Simulation summary

crystal, symmetry, method, volume [Å³ per atom], lab value
C₁₄H₁₂Br₂HgN₂O₄, No. 15, r²SCAN+rVV10, 11, -
Lu₂GeO₅, No. 15, r2SCAN, 14, -
Sc2Co3Si, P63/mmc, r2SCAN, 14, volume = 13.96 Å³/atom (diffraction)
CsCdInCl₆, No. 149, r²SCAN+rVV10, 33, -
ordered SrNiAs₀.₅P₀.₅, No. 187, r2SCAN, 21, -
Mo₅Mn, No. 65, r2SCAN, 15, -
TlPuO, No. 129, r2SCAN, 22, -
LaAg, No. 63, r2SCAN, 29, LaAg (Pm-3m): volume = 26.58 Å³/atom (diffraction)
Hf2ZrTaN, P4/mmm, r2SCAN, 18, -
UHf₃N₄, No. 166, r2SCAN, 12, -
La₆CoRh₂Pd, No. 146, r2SCAN, 29, -
Fr4PdSi2O7, P-1, r2SCAN, 22, -
Mg₂Pd₈Sb, No. 71, r2SCAN, 16, -
K₂BaBe₂F₈, No. 166, r2SCAN, 14, -
BaIrSbO₆, No. 149, r2SCAN, 16, -
LaZr₂Ag, No. 99, r2SCAN, 25, -
Y5Te5Se2, C2/m, r²SCAN+rVV10, 30, -
Ti5MoRu4, P4/mmm, r2SCAN, 15, -
Ni8Ir, I4/mmm, r2SCAN, 11, -
Sr₄CuAu₃, No. 25, r2SCAN, 29, -
FrGdMo₂O₈, No. 13, r²SCAN+U, 17, -
RhIrCuSn, No. 216, r2SCAN, 15, -
Rb₂BeAsH, No. 11, r²SCAN+rVV10, 25, -
Sc3Ni2Si4, Pnma, r2SCAN, 15, -